Computed values

## TiNb2Al9 (Fmmm)
PET-MAD-S 1.6 (machine-learned potential) results
G_VRH: 94.58 GPa
aggregate Young's modulus Y (VRH): 222.5 GPa
frequency of the highest optical mode at Γ in the computed cell: 365.5 cm-1
enthalpy of mixing ΔH_mix from the I4/mmm end members TiAl3 and NbAl3: 1.633 meV atom⁻¹
VRH Poisson's ratio: 0.176
aggregate compressional wave velocity VP: 7.567 km s⁻¹

## CuInGeS4 (I-4), (100) biaxial strain, ε = +2%
DFT-PBEsol results
remark: doubtful
orientationally averaged electronic relative permittivity εr,∞: 7.930
directionally averaged long-wavelength refractive index: 2.816

## Pb2InO3F (P4/nmm)
DFT-r2SCAN results
lowest zone-centre optic mode frequency (negative when imaginary): -134.4 cm-1

## tetragonal YOF (P4/nmm), +3% shear deformation between [110] and [001]
DFT-HSE06 results
calculated lowest direct bandgap: 6.883 eV
measured: unstrained YOF (R-3m): band gap = 7.2 eV (powder)